Simulation summary

| Crystal | Space group | Case | Functional | Remark | Result | observed |
|---|---|---|---|---|---|---|
| BAs (boron arsenide) | P6_3/mmc | - | GFN1-xTB (tight binding) | - | volume 17.1 Å³/atom | BAs (F-43m): volume = 13.63 Å³/atom (diffraction) |
| MgGeN2 (magnesium germanium nitride) | R3m | - | LAK | - | theoretical smallest direct gap 0.767 eV | MgGeN2 (Pna21): band gap = 4.28 eV (film, optical transmittance) |
| KCdSb | P4/nmm | +2% biaxial strain parallel to (001) | DFT-PBEsol | without LO-TO splitting | highest zone-center phonon 140 cm-1 | - |
| Pt2Ni2SiGe3 | Pm | +0.5% strain applied along the [001] axis | DFT-PBEsol | - | density of states within about 0.2 eV of the Fermi level 0.368 states/eV per atom; energy relative to the unstrained cell 0.131 meV/atom; uniaxial stress, positive in tension 0.608 GPa | - |
| SiGe | R-3m | - | DFT-PBE | - | volume 22.1 Å³/atom | - |
| In4SeS3 | P3m1 | - | GW (G0W0 from PBE) | - | theoretical smallest direct gap 1.292 eV | - |
| W3Se5S | - | nanosheet | DFT-PBEsol | - | lattice constant a 5.629 Å; mean distance to the nearest neighbour 2.468 Å; height between the outermost atoms 3.398 Å; shortest distance from S to its first shell of neighbours 2.395 Å; longest distance from S to its first shell of neighbours 2.395 Å | - |
| W9Zr | P-6m2 | - | PET-MAD-S 1.6 (machine-learned potential) | without LO-TO splitting | highest zone-center phonon 210 cm-1 | - |
| GaAl3As3Bi | R3m | - | DFT (LDA) | - | formation energy -0.28 eV/atom | - |
| 3C-SiC | F-43m | -1.5% uniaxial strain along [001] | vdW-DF-cx | - | theoretical band gap 1.13 eV | unstrained SiC (F-43m): band gap = 2.3 eV |
| Pb2ZrTiO6 | P4mm | +2.4% biaxial strain in the (001) plane | PET-OMat-S (machine-learned potential) | - | lowest optical phonon at the zone centre (negative if imaginary) -135.9 cm⁻¹ | - |
| CoAg2Al | P3m1 | under an applied pressure of 15 GPa | LDA (VWN) | - | density of states within about 0.2 eV of the Fermi level 0.612 states/eV per atom; mean Fermi velocity 4.288 10⁵ m/s; spin polarisation near the Fermi level -8.30 %; largest spin moment on one atom 0.522 μB | - |
| Cu2InAlO4 | P-3m1 | at 3 GPa | DFT-PBE | - | change in volume -2.213 % | - |
| Y2S2Te | I4_1md | - | revTPSS | - | theoretical smallest direct gap 1.744 eV | - |
| SbSeS | C2/m | under an applied pressure of 1 GPa | LAK | - | theoretical smallest direct gap 1.266 eV | - |
| Ga5AlN5P | Cm | +0.5% strain applied along the [010] axis | DFT-PBE | - | energy relative to the unstrained cell 0.227 meV/atom; uniaxial stress, positive in tension 1.187 GPa | - |
| Cr3Si-type V3Ge | - | +0.75% strain applied along the [001] axis | DFT-PBE | - | volume 13.5 Å³/atom | unstrained V3Ge (Pm-3n): volume = 13.48 Å³/atom (diffraction) |
| KPbBr3 | Pm-3m | at 2 GPa | PBE+D3(BJ) | - | volume 37.5 Å³/atom | - |
| hexagonal nickel(II) sulfide | - | -1% biaxial strain parallel to (0001) | RPBE | - | density of states within about 0.2 eV of the Fermi level 0.683 states/eV per atom; mean Fermi velocity 3.332 10⁵ m/s; energy relative to the unstrained cell 1.818 meV/atom; mean in-plane stress, positive in tension -1.927 GPa | - |
| InPS2Te2 | C2 | - | HSE06@PBE | - | theoretical smallest direct gap 1.028 eV | - |
| TiTa3C4 | Pmmm | in the ZrTa3C4 lattice | DFT-PBE | doubtful: the k-mesh, or the interpolation on it, may be too coarse | density of states at the Fermi level 0.382 states/eV per atom | - |
| Mn3InC | Pm-3m | magnetic moments reversed on every other (111) plane | AM05 | - | density of states within about 0.4 eV of the Fermi level 0.957 states/eV per atom; largest spin moment on one atom 1.628 μB; energy relative to the ferromagnetic start 18.93 meV per Mn atom | - |
| NbO2 (niobium dioxide) | I4/mmm | - | DFT-PBEsol | - | density of states within about 0.4 eV of the Fermi level 0.502 states/eV per atom | - |
| Ga3AlN4 | P3m1 | -0.5% biaxial strain parallel to (0001) | DFT-PBEsol | - | electron effective mass 0.22 m_e | - |